Compound & Symmetry & System & Theory & Remark & Result & experimental value \\
\hline
Ga$_{2}$Ag$_{2}$Mg$_{2}$Ba & R$\bar{3}$m, rhombohedral & (10$\bar{1}$1) face, 11.6 Å film & DFT (PBEsol) & - & work function 3.52 eV & - \\
Zn$_{4}$CdSe$_{2}$Te$_{3}$ & Cm, monoclinic & (0 1 0) face, 6.3 Å film & HSE06 hybrid DFT & - & surface energy σ 0.31 J/m² & - \\
Al$_{3}$TiZr$_{2}$ & P6$_{3}$/mmc, hexagonal & (10$\bar{1}$0) face, 9.3 Å film & HSE06 hybrid DFT & - & calculated energy band gap 0.00 eV & - \\
V$_{2}$CdCaO$_{7}$ & C2, monoclinic & - & DFT (PBEsol) & - & mean atomic volume 14.2 Å3/atom & - \\
ZnLaPO & P4/nmm, tetragonal & (1 0 0) face, 8.0 Å film & MACE-MPA-0 (machine-learned potential) & - & surface energy σ 0.87 J/m² & - \\
antimony trisulfide & P2$_{1}$/m, monoclinic & atomically thin sheet, 3 layers & rVV10 & - & electron affinity (EA) 4.40 eV & - \\
Nb2CSe2 & C2/m & - & r2SCAN+D3(BJ)-ATM & - & mean atomic volume 17.6 Å3/atom & - \\
VNbTa$_{2}$N$_{4}$ & Pmm2, orthorhombic & $\mathrm{P_{N}}$ defect (next to 1 Nb, 3 Ta and 2 V), 1 in 16 & DFT (PBEsol) & - & D(E) averaged from about 0.4 eV below to about 0.4 eV above E$_{F}$ 0.161 states/eV per atom & - \\
BiIrY & P31m, trigonal & neutral $\mathrm{Y_{i}}$ defect, 27-atom cell, from the pure elements & DFT (PBEsol) & - & formation energy E$_{f}$ 2.13 eV & - \\
In$_{5}$Zn$_{2}$Zr$_{2}$Hf$_{2}$ & Pm, monoclinic & - & r2SCAN meta-GGA & - & polycrystalline transverse sound velocity 2.540 km/s; Θ$_{D}$ (elastic) 306.4 K & - \\
Mg3Ag7Ga2 & I4/mmm & neutral Mg vacancy (14-fold site), 24-atom cell, from the pure elements & DFT (PBEsol) & - & formation energy E$_{f}$ 1.16 eV & - \\
Hf5TiC3N3 & P3m1 & B substituting for C (site 1 of 3), 1 in 9 & HSEsol & - & D(E) averaged from about 0.4 eV below to about 0.4 eV above E$_{F}$ 0.190 states/eV per atom & - \\
ordered Mg$_{0.75}$Zn$_{0.25}$O & C2/m, monoclinic & neutral $\mathrm{V_{Mg}}$ defect (site 3 of 3), 32-atom cell, from the pure elements & DFT (PBEsol) & doubtful & formation energy E$_{f}$ 8.00 eV & - \\
Mo$_{2}$WZrS$_{8}$ & P3m1, trigonal & $\mathrm{Bi_{Zr}}$ defect, 1 in 4 & r2SCAN+rVV10 & - & substitutional energy 5.79 eV & - \\
cadmium polonide & F$\bar{4}$3m, cubic & (1 1 0) face, 14.2 Å film & r2SCAN+D3(BJ) & - & electron affinity (EA) 4.29 eV & - \\
In5AsSb4 & Cm & (010) surface, 4.6 Å film & r2SCAN meta-GGA & - & avg. NN distance r$_{NN}$ 2.719 Å; geometric slab thickness excluding atomic radii 3.110 Å; smallest interatomic separation 2.594 Å & - \\
GaCuV$_{2}$ & P2$_{1}$/m, monoclinic & (0 1 0) face, 7.8 Å film & HSE06 hybrid DFT & - & D(E) averaged from about 0.2 eV below to about 0.2 eV above E$_{F}$ 0.439 states/eV per atom & - \\
LaZn2Al2 & I4/mmm & neutral La interstitial, 25-atom cell, from the pure elements & DFT-LDA & doubtful: it includes the strain energy of another functional's geometry & formation energy E$_{f}$ 5.47 eV & - \\
tellurium dioxide & Ima2, orthorhombic & - & r2SCAN meta-GGA & - & mean atomic volume 16.9 Å3/atom & TeO2 (P41212): volume 14.66 Å³/atom (diffraction) \\
In2AlPAs2 & I-4m2 & - & r2SCAN meta-GGA & - & electron effective mass m* 0.08 m0 & - \\
Ru$_{2}$Sc$_{3}$Mg & P4/mmm, tetragonal & $\mathrm{Ni_{Ru}}$ defect, 1 in 8 & TM & doubtful: it includes the strain energy of another functional's geometry & substitutional energy 0.20 eV & - \\
Ga$_{2}$MgSr$_{2}$As$_{4}$ & C2/m, monoclinic & - & WC & - & D(E) averaged from about 0.4 eV below to about 0.4 eV above E$_{F}$ 0.154 states/eV per atom & - \\
NiPtF$_{2}$ & R$\bar{3}$m, rhombohedral & - & DFT (PBEsol) & - & E$_{form}$ -0.73 eV per atom & - \\
SiO2 & P21/c & (001) surface, 12.3 Å film & AM05 & - & electron affinity (EA) 2.14 eV & SiO2 (amorphous): electron affinity 0.9 eV (300 K, approximate) \\